Simulation summary

Calculations on PtCu$_{6}$Al (R$\bar{3}$m, no. 166) with SevenNet-l3i5 (machine-learned potential) yield a formation energy per atom of -0.12 eV/atom.
With DFT (PBE), we obtain for WMoO6 (Pmm2) (-2.4% biaxial strain in the (001) plane) (remark: doubtful: the gap is so narrow that the bands may be inverted) an effective mass of electrons of 0.24 m0.
With DFT-LDA, we obtain for CuAu-ordered Ga2PAs (P-4m2) a Debye temperature from elastic wave velocities of 383.1 K.
With hybrid DFT (HSE06), we obtain for InGaBi$_{2}$ (P3m1, no. 156) a calculated band-gap energy of 0.00 eV.
Calculations on Cr$_{2}$SbTe (P$\bar{6}$m2, no. 187) with PET-OMat-S (machine-learned potential) yield a formation energy per atom of 0.04 eV/atom.
With DFT (PBE), we obtain for LaVO$_{3}$ (Pnma, no. 62) (ε$_{biax}$ = +0.5% in the (001) plane) a cell parameter a of 5.622 Å, a unit-cell parameter b of 7.923 Å, a length of lattice vector c of 5.520 Å, a density of 6.425 g/cm^3, an avg. NN distance r$_{NN}$ of 2.093 Å and a d$_{min}$(O–first shell) of 2.012 Å. As measured, LaVO3 (perovskite, Pnma) has a = 7.842 Å (doubled cubic or pseudocubic cell, 8 ABX3 formulas, on the paper's own axes).
With PW91, we obtain for AgHgAsS$_{3}$ (Cc, no. 9) (remark: doubtful: it includes the strain energy of another functional's geometry) a formation energy per atom of -0.14 eV/atom.
With DFT (PBEsol), we obtain for tetragonal HfO$_{2}$ (ε$_{biax}$ = +1.5% in the (001) plane) a total energy per atom referenced to zero strain of 8.674 meV atom⁻¹ and a mean in-plane normal stress in the tension-positive convention of 8.823 GPa.
Calculations on In$_{7}$P$_{5}$As$_{2}$ (R3m, no. 160) with MACE-MPA-0 (machine-learned potential) yield a volume of 27.5 Å^3/atom.
Calculations on a sheet of SnGe5O3Se3 with HSEsol (remark: doubtful) yield an EA of 3.49 eV.
With PET-OMat-S (machine-learned potential), we obtain for LaMn$_{4}$Zn$_{8}$ (I4/mmm, no. 139) a formation energy per atom of -0.05 eV/atom.
Calculations on cubic perovskite CsCaBr3 (Pm-3m) with CHGNet 0.3.0 (machine-learned potential) yield a volume of 38.6 Å^3/atom.
With DFT-LDA, we obtain for BaSrZr$_{2}$O$_{6}$ (Amm2, no. 38) (+1.5% axial strain in the [010] direction) an effective mass of electrons of 0.50 m0.
Calculations on ZrP$_{2}$ (Pnma, no. 62) with MACE-MPA-0 (machine-learned potential) yield a formation energy per atom of -0.94 eV/atom.
With DFT-LDA, we obtain for rock-salt NiO (remark: not the ground state) an average DOS within approximately ±0.2 eV of the Fermi level of 0.887 states/eV per atom, a ⟨v$_{F}$⟩ of 4.269 10⁵ m/s and a largest local magnetic moment (spin contribution) of 0.001 μB. Experimentally, NiO (Fm-3m) has an ordered moment of 1.94 μB (for Ni, at 2 K, by neutron diffraction, on a powder).
Calculations on Zr4Mo5Mn3 (P63/mmc) with DFT (PBE) yield a magnetic moment of 0.00 μ_B/atom.
With GW (G0W0@PBE), we obtain for GaAl3N4 (P3m1) (-0.8% uniaxial strain along [0001]) a calculated lowest direct bandgap of 4.920 eV. When Al0.75Ga0.25N (alloy, wurtzite, P63mc) is measured, the band gap is 5.25 eV (film, 300 K, deep-UV photoluminescence).
Calculations on TaNb$_{3}$As$_{2}$P$_{2}$ (Pmm2, no. 25) (ε$_{biax}$ = -3.6% in the (001) plane) with DFT (r2SCAN) yield a distance from P to its farthest first-shell neighbor of 2.530 Å and a relative change in the (001) interplanar spacing of 3.704 %.
Calculations on NaLiSe (F$\bar{4}$3m, no. 216) (ε$_{biax}$ = -1.5% in the (001) plane) with GLLB-SC yield a directionally averaged hole effective mass (harmonic mean) of 0.893 m0.
Calculations on Sb2GaPAs2 (Immm) (at 2 GPa) with DFT (r2SCAN) yield an average DOS within approximately ±0.2 eV of the Fermi level of 0.371 states/eV per atom.
With DFT (PBEsol), we obtain for TiCr3Al2C2 (P3m1) (+3% uniaxial strain along [11-20], other dimensions held) an avg. NN distance r$_{NN}$ of 2.139 Å, a d$_{min}$(C–first shell) of 1.943 Å and a distance from C to its farthest first-shell neighbor of 2.078 Å.
Calculations on AgCuMn$_{2}$Sb$_{2}$ (P$\bar{4}$m2, no. 115) with DFT-LDA yield an average DOS within approximately ±0.2 eV of the Fermi level of 0.609 states/eV per atom and a largest local magnetic moment (spin contribution) of 3.308 μB.
Calculations on Al4As3P (P-43m) with PET-OMat-S+D3(BJ) (machine-learned potential) yield a formation energy per atom of -0.45 eV/atom.
Calculations on Ge$_{3}$Si$_{5}$ (P3m1, no. 156) (ε$_{biax}$ = -1.5% in the (0001) plane) with PET-MAD-S 1.6 (machine-learned potential) yield a minimum optical phonon frequency ω$_{min}$ at the Γ point (imaginary modes negative) of 68.32 cm-1.
Calculations on CsAlSeTe (Fmmm, no. 69) (+3% axial strain in the [010] direction) with optB88-vdW yield a total energy per atom referenced to zero strain of 2.151 meV atom⁻¹ and an applied uniaxial stress (σ > 0 for tension) of 0.639 GPa.
Calculations on NaYZr2O6 (Amm2) (at 6 GPa) with DFT (PBE) yield an effective mass of electrons of 0.49 m0.
With MACE-MPA-0 (machine-learned potential), we obtain for MnS (R$\bar{3}$m, no. 166) (-0.8% axial strain in the [0001] direction) a total energy per atom referenced to zero strain of 0.253 meV atom⁻¹ and an applied uniaxial stress (σ > 0 for tension) of -0.606 GPa.
Calculations on Sr2TiPbO6 (Amm2) with hybrid DFT (HSE06) yield a calculated band-gap energy of 2.08 eV.
With PBE+D3(BJ), we obtain for Cd$_{2}$SnZnO$_{4}$ (Pmm2, no. 25) (uniaxial [001] strain of -1.5%, laterally clamped) an avg. NN distance r$_{NN}$ of 2.062 Å, a d$_{min}$(Cd–first shell) of 2.152 Å and a distance from Cd to its farthest first-shell neighbor of 2.233 Å.
Calculations on BaPbNb$_{2}$O$_{6}$ (P4mm, no. 99) with CHGNet 0.3.0 (machine-learned potential) yield a volume of 14.2 Å^3/atom.
With WC, we obtain for Tl$_{3}$AsSe$_{3}$ (R3m, no. 160) (+2% (10$\bar{1}$0) biaxial strain, out-of-plane dimension fixed) an effective mass of electrons of 0.31 m0.
Calculations on NbWO$_{5}$ (I4mm, no. 107) with PET-OMAD-S (machine-learned potential) yield a minimum optical phonon frequency ω$_{min}$ at the Γ point (imaginary modes negative) of -174.3 cm-1.